First-principles data

β-F$_{2}$Pb, (111) slab, film thickness 6.9 Å; LDA; ionization energy 7.00 eV
Al$_{2}$As$_{3}$Ga [Imm2], (010) slab, film thickness 6.1 Å; RPBE; ionization energy 5.01 eV
ZrSSe [Cm], sheet, 1 layer; r2SCAN (remark: doubtful); ionization energy 6.36 eV
ordered MgS$_{0.5}$Se$_{0.5}$ [R3m], (11-20) slab, film thickness 10.3 Å; r2SCAN; ionization energy 6.41 eV
Pb$_{2}$SeSnTe$_{2}$ [P-3m1], (10-10) slab, film thickness 7.8 Å; PBE; ionization energy 4.73 eV
rock-salt PbS, (001) slab, film thickness 11.8 Å; HSE06@PBE; ionization energy 4.64 eV; vs measured: PbS (Fm-3m): ionisation energy = 5 eV (photoemission threshold)
tetragonal HfO$_{2}$, (100) slab, film thickness 7.1 Å; PBE0@PBE; ionization energy 7.33 eV
As$_{2}$Te$_{3}$ [C2/m], two-dimensional (2D) nanosheet, 3-layer slab; LDA; ionization energy 4.94 eV
α-MgCl2 [R-3m], sheet, 1 layer; revPBE+D3(BJ); ionization energy 8.17 eV
ordered Ga$_{0.5}$Al$_{0.5}$As [Cm], (010) slab, film thickness 10.0 Å; r2SCAN; ionization energy 5.54 eV
ordered Mg$_{0.5}$Zn$_{0.5}$O [P3m1], (11-20) slab, film thickness 6.5 Å; optB86b-vdW; ionization energy 5.94 eV
La$_{2}$P$_{2}$TeZn [P-6m2], (11-20) slab, film thickness 6.9 Å; RPBE; ionization energy 3.74 eV
Li3PSe4 [I-42m], (100) surface, 6.0 Å film; RPBE+D3; ionization energy 5.14 eV
GaAlPAs [P3m1], (11-20) surface, 9.8 Å film; HSE06@PBE; ionization energy 5.68 eV
AsIn, (110)-oriented slab, approximately 9 Å thick, with P on the outermost As sites; PBE+D3(BJ); ionization energy 5.20 eV
O$_{2}$Ti [Pnma], (010) slab, film thickness 3.7 Å; RPBE+U; ionization energy 7.66 eV; vs measured: O2Ti (phase not stated): ionisation energy = 7.3 eV
S$_{2}$Sn [I-42d], (110) slab, film thickness 13.6 Å; PW91; ionization energy 6.55 eV; vs measured: S2Sn (P-3m1): ionisation energy = 6.44 eV (single crystal, 300 K, slight surface contamination, possible band bending, XPS)
CsRbO2 [Imm2], (100) surface, 4.2 Å film; HSE06@PBE; ionization energy 3.18 eV
ordered Sc$_{0.5}$In$_{0.5}$N, (11-20)-oriented slab, ≈7-Å-thick layer; r2SCAN+rVV10; ionization energy 4.74 eV
MgSnBr6, sheet; LAK; ionization energy 7.77 eV
ordered Ga$_{0.5}$Al$_{0.5}$P, (11-20)-oriented slab, approximately 8 Å thick, {110} in cubic notation; PBEsol; ionization energy 5.58 eV
Cu$_{2}$S$_{3}$Sn [Cc], (010) slab, film thickness 5.8 Å; r2SCAN; ionization energy 5.07 eV; vs measured: Cu2S3Sn (Cc): ionisation energy = 5.18 eV (powder, photoemission yield spectroscopy)
C [Fd-3m], (110) slab, slab thickness 8.8 Å, H-passivated; PBEsol; ionization energy 3.11 eV
In2SeS [R3m], sheet, 3 layers; r2SCAN+D3(BJ) (remark: doubtful); ionization energy 6.04 eV